Simulation summary

| compound | symmetry | case | method | remark | result | experiment |
|---|---|---|---|---|---|---|
| B2 AlIr | - | under 2 GPa pressure | revTPSS | doubtful | N(E) within ~0.2 eV of EF 0.217 states/eV per atom | - |
| Hf2ZrTiO8 | C222 | +1% biaxial strain in the (001) plane | HSE06 | - | calculated Eg (direct) 4.659 eV | - |
| O13Zr8 | R-3 | - | PBE | - | elastic tensor component C13 106.0 GPa; elastic tensor component C33 202.8 GPa; elastic tensor component C44 77.85 GPa; Hill-averaged Poisson ratio 0.316; longitudinal acoustic velocity (polycrystalline average) 6.658 km s⁻¹; transverse wave speed cT in a polycrystalline solid 3.450 km s⁻¹ | - |
| MoTi | Pm-3m | - | r²SCAN | - | theoretical density 7.594 g/cm³; mean nearest-neighbor separation 2.734 angstrom; a 3.156 angstrom; minimum distance from Mo to any other atom 2.734 angstrom | - |
| P2V | C2/m | - | rVV10 | - | calculated energy gap 0.0 eV | - |
| AlGa2N6Y3 | Cm | - | PBEsol | - | mean atomic volume 14 Å3/atom | - |
| HfSiO4 | P2 | - | PBEsol | - | calculated Eg (direct) 4.733 eV | - |
| PtSSe | P3m1 | P3m1 site ordering, fraction of unlike pairs = 20% | LDA | doubtful: it includes the strain energy of another functional's geometry | energy relative to the P3m1 ordering with 60% unlike pairs 2.730 meV per atom | - |
| NbOBrI | - | sheet, +3% biaxial strain in its plane | rVV10 | - | conduction band minimum below the vacuum level 4.5 eV | - |
| Ge3SiSn2 | Cm | - | PET-OMAD-S (machine-learned potential) | - | lowest optical phonon frequency at Γ (imaginary shown as negative) 38.06 1/cm | - |
| CHfSiW | R3m | (0001) biaxial strain, ε = +0.8% | r²SCAN | - | perpendicular strain ε⊥ along the (0001) normal -0.835 % | - |
| CNa2SSr2 | P-6 | +3% [0001] uniaxial strain | optB88-vdW | doubtful: the gap is so narrow that the bands may be crossed or inverted | calculated energy gap 0.1 eV | - |
| HfN4Nb2Ta | C2/m | - | PBE | - | N(E) within ~0.2 eV of EF 0.314 states/eV per atom | - |
| tiemannite (HgSe) | - | +2.4% biaxial strain parallel to (111), zero out-of-plane strain | Stillinger-Weber (force field) | without LO-TO splitting | highest-frequency Γ mode without LO–TO splitting 207 1/cm | unstrained HgSe (F-43m): highest zone-centre phonon 132 cm⁻¹ (far-infrared reflectivity) |
| ordered Al0.5Ga0.5B2N3 | Pm | (001) biaxial strain, ε = -3% | HSE06@PBE | - | calculated energy gap 3.7 eV | - |
| Cu3Ge3O8Zn2 | P4mm | - | LDA | doubtful: it relaxed to a cell whose proportions differ from the given one's by over 8% | formation energy -1.0 eV per atom | - |